Calculated properties

PBEsol run on Sn5S2SeTe2 [R-3m], at 6 GPa finished: V/N = 24.6 Å³ per atom
r²SCAN run on AuTaNbSb3 [I212121, No. 24] finished: DOS near EF (about ±0.4 eV) = 0.501 states/eV per atom
r²SCAN run on Fe5Ni6Sn [C2/m, No. 12] finished: magnetic moment per atom = 1.50 μ_B/atom
PBEsol run on MgLa2Li3Al4 [P-4m2, No. 115], in the unit cell of MgLa2Zn3Al4 finished: DOS near EF (about ±0.2 eV) = 0.919 states/eV per atom
LDA run on Mg3STe2 [Imm2, No. 44] finished: directional harmonic mean hole mass ⟨1/mh*⟩⁻¹ = 0.687 mₑ
PET-MAD-S 1.6 (machine-learned potential) run on MgNa2SnSe4 [I-4, No. 82] finished: single-crystal elastic constant C44 = 13.59 GPa, ν_VRH = 0.362, speed of sound (longitudinal, polycrystalline) = 3.064 km/s, isotropic aggregate VS = 1.425 km/s, θD^el = 154.5 K
SevenNet-0 (machine-learned potential) run on Pt2Ag3 [I4/mmm, No. 139] finished: B0 = 138 GPa
r2SCAN+D3(BJ) run on ScICl [C2/m, No. 12] finished: DOS near EF (about ±0.4 eV) = 0.740 states/eV per atom
r²SCAN run on VFe5S8 [Pm, No. 6] finished: V/N = 15.5 Å³ per atom
EAM (force field) run on gold, uniaxial [110] strain of -1.2% finished: elastic strain energy = 0.628 meV atom⁻¹, uniaxial stress (tension positive) = -1.013 GPa
r²SCAN run on ScCuS2 [R-3m, No. 166] finished: V/N = 21.8 Å³ per atom; vs experimental value: ScCuS2 (P3m1): volume 18.40 Å³/atom (diffraction)
WC run on cobalt(III) oxyfluoride [P41212, No. 92] (remark: not the ground state) finished: calculated energy band gap = 0.00 eV
r2SCAN+D3(BJ) run on C34H24S2 [C2/c, No. 15] finished: unit-cell parameter a = 27.55 Å, unit-cell parameter b = 5.420 Å, crystal density = 1.414 g/cm^3, mean nearest-neighbor separation = 1.155 Å, β (conventional cell) = 117.4 deg; vs experimental value: a = 27.808, b = 5.522, c = 17.863 Å (93.1 K, X-ray diffraction, on the paper's own axes)
HSE06 run on AgInSTe [R3m] finished: formation energy per atom = -0.31 eV/atom
MACE-MPA-0 (machine-learned potential) run on TiPd3Si5 [Imm2, No. 44] finished: V/N = 16.6 Å³ per atom
MS-PBEl run on Ir3Cu5 [P4mm, No. 99] (remark: doubtful: it includes the strain energy of another functional's geometry) finished: formation energy per atom = 0.15 eV/atom
HSE06+D3(BJ) run on arsenic(II) sulfide [C2/c, No. 15] (remark: doubtful: it includes the strain energy of another functional's geometry) finished: formation energy per atom = -0.16 eV/atom; vs experimental value: formation enthalpy -134.7 kJ/mol for As4S4 (298.15 K, fluorine bomb calorimetry)
PET-OMat-S (machine-learned potential) run on Zr3C4 [Immm, No. 71] (remark: without LO-TO splitting) finished: maximum zone-center phonon frequency (no LO-TO splitting) = 1107 cm⁻¹
HSE06+BSE run on CdSnSSe [P63mc, No. 186] finished: median of the energy distribution of optical transitions = 3.733 eV
LDA run on Ta2MnOs [P4/mmm] finished: DOS near EF (about ±0.2 eV) = 0.849 states/eV per atom, average electron speed at the Fermi level = 3.008 10⁵ m/s, electron spin polarization in an energy window around EF = 24.76 %, highest spin moment of any atom = 0.196 μ_B
PET-MAD-S 1.6 (machine-learned potential) run on Ag2CdSiSTe3 [P1, No. 1], P1-ordered, unlike-pair fraction 67% finished: configurational energy relative to the ordered Cm structure containing 67% unlike pairs = -3.352 meV atom⁻¹
vdW-DF3-opt2 run on NbZrSTe3 [P3m1, No. 156] finished: DOS near EF (about ±0.2 eV) = 0.720 states/eV per atom
r²SCAN run on CaZrSeO6 [P312, No. 149] finished: V/N = 12.9 Å³ per atom
r2SCAN+D3(BJ) run on C5H6N2O4 [P-1, No. 2], at 6 GPa (remark: doubtful) finished: me* = 2.30 mₑ